Experimentally, LaCu3Fe4O12 (Im-3) has a volume of 10.25 Å³/atom (300 K, diffraction). Within HSE06, monoclinic LaCu₃Fe₄O₁₂ in C2/m is found to have a volume of 10.0 Å³ per atom. Within r2SCAN+rVV10, orthorhombic Ba₂SnOS₃ in Ama2 is found to have a magnetic moment of 0.00 μB per atom. orthorhombic SiHS in Fdd2 (non-spin-polarized) was studied in r2SCAN, where its volume equals 20.6 Å³ per atom. Within r2SCAN linear response, mean field, RbMnCl3 in Pm-3m (transition: Néel) is found to have a mean-field Néel temperature by linear response of 203 K. Experimentally, Ba2FeWO6 (I4/m) has an ordered moment of 3.49 μB (for Fe, 10 K, neutron powder diffraction). Ba2FeWO6 in Fm-3m was studied in r2SCAN, where its largest atomic moment equals 3.64 μB, its magnetisation equals 0.35 T and its size of the spin polarisation at Fermi level equals 100 %. Within r2SCAN, tetragonal RhAsO₄ in I4₁md is found to have a magnetic moment of 0.00 μB per atom. orthorhombic Li₂MnSnSe₄ in Pmn2₁ was studied in r2SCAN, where its volume equals 25.5 Å³ per atom. tetragonal BaLaCuO₂(BO₃) in P4bm was studied in r2SCAN, where its magnetic moment equals 0.00 μB per atom. MgS2 in I4/mcm was studied in r2SCAN, where its density equals 2.80 g/cm³, its energy above competing phases equals 211 meV/atom and its cohesive energy equals 3.45 eV/atom. Within HSE06, SiAsH in R3c is found to have a calculated least direct gap of 2.84 eV. rhombohedral CaMgZr₂N₄ in R3̄m was studied in HSE06, where its calculated band gap equals 1.69 eV. In the lab, CoCl2 (R-3m) shows an optical gap of 3.35 eV (single crystal, charge-transfer absorption edge). cubic cobalt chloride in Pa3̄ was studied in PBE, where its calculated band gap equals 0.25 eV. Within r2SCAN, hexagonal LaAg₂ in P6/mmm is found to have a volume of 24.8 Å³ per atom. Within r2SCAN, Na2PdO2 in Immm is found to have a volume of 13.4 Å³ per atom. triclinic Fe₂VO₅ in P1̄ was studied in r2SCAN+rVV10, where its magnetic moment equals 0.50 μB per atom. In experiments on GaPO4 (P3121), the volume is 12.74 Å³/atom (293 K, diffraction). berlinite-type gallium phosphate was studied in PBE, where its volume equals 13.6 Å³ per atom.